formula & space group & system & theory & remark & result & experiment \\
\hline
tetragonal Pd₂FeSc & I4/mmm, no. 139 & - & r²SCAN & the magnetic order is undecided & largest site-resolved magnetic moment 3.26 μ_B; volume magnetization μ_0M 0.61 T; magnitude of the spin polarization at the Fermi level 34 % & - \\
rhombohedral ZrBa₄O₆ & R3̄c, no. 167 & - & r²SCAN & - & ΔH_f -3.10 eV atom⁻¹ & - \\
hexagonal NbScN₂ & P6₃/mmc, no. 194 & - & HSEsol & - & ΔH_f -1.95 eV atom⁻¹ & - \\
orthorhombic AuK₃ & Pnma, no. 62 & - & r²SCAN+rVV10 & - & ΔH_f -0.11 eV atom⁻¹ & - \\
hexagonal Ta₂TiCsS₆ & P6̄2m, no. 189 & - & r²SCAN & - & ΔH_f -1.43 eV atom⁻¹ & - \\
hexagonal AgPd₃ & P6₃/mmc, no. 194 & - & r²SCAN & - & ΔH_f -0.02 eV atom⁻¹ & - \\
Mg29Hf6BiN4 & P3m1 & no spin & r²SCAN & - & atomic volume 20.6 Å^3/atom & - \\
orthorhombic Al₄Pb₃O₉ & Cmm2, no. 35 & - & HSE06 & - & magnetic moment 0.00 μB/atom & - \\
rhombohedral Zr₂CaO₂(011̄8) slab & R3̄m, no. 166 & - & r²SCAN & - & work function Φ 3.03 eV & - \\
cubic Al₄Ga₉Cs₃As₁₀ & Pm3̄, no. 200 & - & r²SCAN+rVV10 & - & ΔH_f -0.43 eV atom⁻¹ & - \\
cubic TcMn₁₅N₁₆(301) slab & Im3̄m, no. 229 & - & r²SCAN & - & E_surf 1.29 J/m2 & - \\
orthorhombic Ti₃GeSi₂(113) slab & Cmcm, no. 63 & slab: large & BEEF-vdW, on RPBE's structures & - & energy of adsorption E_ad of hydrogen at the BEEF-vdW level -0.22 eV; energy of adsorption E_ad of nitrogen at the BEEF-vdW level -1.12 eV; difference in adsorption energies ΔE_ads(H) − ΔE_ads(N) at the BEEF-vdW level 0.91 eV & - \\
Y3Ga5O12 & Ia-3d & - & HSE06 & - & calculated band gap E_g 5.36 eV & optical gap 5.93 eV (8 K, host exciton peak) \\
orthorhombic HfTeS & Pnma, no. 62 & - & r²SCAN & - & atomic volume 21.3 Å^3/atom & - \\
MoN & Cmce & - & r²SCAN & - & D_calc 9.06 g/cm^3; cohesive energy 5.73 eV atom⁻¹; DOS at E_F 0.32 per eV per atom & MoN (hexagonal): density 9.2 g/cm³ (298 K) \\
tetragonal Au₄Ti₄C₃ & P4/mmm, no. 123 & - & r²SCAN & - & atomic volume 13.6 Å^3/atom & - \\